Computed values

HSE06+D3 predicts that HfHg2Cl6 [P-1, #2] has a calculated E_gap of 3.64 eV.

DFT-HSE06 gives SnICl [Pnma, #62] a calculated E_gap of 3.05 eV.

DFT-HSE06 predicts that Sr3Ge2O4Te3 [R3m] has a calculated E_gap of 2.31 eV.

DD-r2SCANH with spin-orbit coupling predicts that La2O2Se (lanthanum oxyselenide) [P-3m1, #164] has a calculated E_gap of 3.79 eV.

DFT-r2SCAN predicts that NiP4 [Pc, #7] has a calculated E_gap of 0.19 eV.

DFT-HSE06 gives Ge7SiAs8Se8 [Fdd2, #43] a calculated E_gap of 2.30 eV.

an optimally tuned hybrid with spin-orbit coupling gives IrNaS2 [R-3m, #166] a calculated E_gap of 1.94 eV.

DFT-r2SCAN predicts that CuAlGeSiAs4 [I-4] has a calculated E_gap of 0.54 eV.

DFT-HSE06 predicts that CaB2O3F2 [C2, #5] has a calculated E_gap of 7.98 eV.

DFT-HSE06 predicts that HfCuTlS3 [Cmcm, #63] has a calculated E_gap of 1.75 eV.

evGW0 gives Zn2Sr2As3 [C2/m, #12] a calculated E_gap of 0.88 eV.

DFT-HSE06 predicts that TcAsS [P-1, #2] has a calculated E_gap of 0.00 eV.

DFT-HSE06 gives LiGaO2 (lithium metagallate) [I41/amd, #141] a calculated E_gap of 5.30 eV. As measured, LiGaO2 (orthorhombic, Pna21) has a band gap of 5.6 eV.

DFT-HSE06 predicts that LiKSe [P4/nmm, #129] has a calculated E_gap of 3.62 eV.

DFT-HSE06 predicts that Dy2MgO2Cl4 [R-3m] (remark: 4f levels left out) has a calculated E_gap of 5.76 eV.

DD-r2SCANH with spin-orbit coupling gives GaNaTe2 [Fdd2, #43] a calculated E_gap of 2.51 eV.

G0W0 with spin-orbit coupling gives CsCl-type thallium monochloride a calculated E_gap of 3.16 eV. When it is measured, the band gap is 3.22 eV (indirect).

DFT-HSE06 predicts that AgLi2P [F-43m, #216] has a calculated E_gap of 0.97 eV.

DFT-r2SCAN predicts that KInS2 [I-42d] has a calculated E_gap of 2.41 eV.

r2SCAN+rVV10 predicts that AlVO4 [P2/c] has a calculated E_gap of 1.79 eV.

DFT-HSE06 predicts that SnMgLi2Se4 [Pmn21, #31] has a calculated E_gap of 2.64 eV. Measurements on it find a band gap of 2.62 eV (orthorhombic diamond-like, powder, 300 K, UV-vis-NIR diffuse reflectance).

DFT-HSE06 gives AlAgMgSb2 [P-4m2, #115] a calculated E_gap of 0.00 eV.

DFT-HSE06 predicts that KB2F7 [P1, #1] has a calculated E_gap of 10.67 eV.

r2SCAN+rVV10 predicts that K2Ga2O7B2 [P321, #150] has a calculated E_gap of 4.47 eV.

r2SCAN+rVV10 predicts that BaPbSn [P-3m1] has a calculated E_gap of 0.00 eV.

G0W0 with spin-orbit coupling predicts that Hg2BaO2 [C2/m, #12] has a calculated E_gap of 3.08 eV.

DFT-HSE06 predicts that RhBiSe [P213, #198] has a calculated E_gap of 0.72 eV.

DD-r2SCANH with spin-orbit coupling gives AcLaO2Te [Cmmm, #65] a calculated E_gap of 3.20 eV.

DFT-HSE06 predicts that PtRb2Se2 [Immm, #71] has a calculated E_gap of 2.06 eV.

DFT-HSE06 predicts that BaF2 (barium difluoride) [P-62m, #189] has a calculated E_gap of 8.42 eV. Experimentally, BaF2 (Fm-3m) has a band gap of 10.5 eV.

DFT-HSE06 gives Ga2ZnP4 [C2, #5] a calculated E_gap of 1.34 eV.

DFT-HSE06 predicts that SnMgCa [Pnma, #62] has a calculated E_gap of 0.00 eV.